First-principles data

WZ InP, uniaxially strained by -0.8% along [11$\bar{2}$0]; Vashishta (force field) (remark: without LO-TO splitting); highest phonon wavenumber at q = 0 (without LO–TO splitting) 359 1/cm; vs observed: unstrained InP (zinc blende, F-43m): highest zone-centre phonon 305 cm⁻¹ (single crystal, 300 K, Raman scattering)
1T-MnSe2 (space group P-3m1), +0.75% biaxial strain in the (0001) plane; MS-PBEl; total magnetic moment per atom 1.01 μ_B/atom; vs observed: MnSe2 (P-3m1): saturation moment per atom 1.3 μB (monolayer, film, approximate, MBE-grown on GaSe-seeded GaAs)
InN (space group F$\bar{4}$3m, No. 216), ε$_{biax}$ = -2.4% in the (001) plane; vdW-DF3-opt1; strain energy E$_{s}$ 8.049 meV atom⁻¹; average in-plane normal stress (+ tensile, − compressive) -3.411 GPa
AlBN$_{2}$ (space group P3m1, No. 156), +4.5% shear, axes [11$\bar{2}$0] and [1$\bar{1}$00]; HSE; computed min. direct gap 6.316 eV